First-principles data

| Crystal | Symmetry | Functional | Mean atomic volume [Å3/atom] | lab value |
|---|---|---|---|---|
| Al$_{2}$O$_{4}$Zn spinel | - | PBE | 9.8 | volume = 9.46 Å³/atom (diffraction) |
| intermetallic Cs$_{2}$PdBi$_{2}$ | #63 | r²SCAN | 44.9 | - |
| MgZr2H6 | P-3m1 | PBE | 9.1 | - |
| Ti$_{9}$N (titanium nitride) | #182 | r²SCAN | 16.0 | - |
| ScAl$_{3}$O$_{6}$ (scandium aluminum oxide) | #155 | r²SCAN | 9.3 | - |
| Mn3OsO6 | R3 | r²SCAN+rVV10 | 10.6 | - |
| SrOs$_{2}$O$_{6}$ (strontium osmium oxide) | #162 | HSE06 | 14.0 | - |
| Cs$_{2}$YInBr$_{6}$ (cesium yttrium indium bromide) | #225 | r²SCAN+rVV10 | 40.1 | - |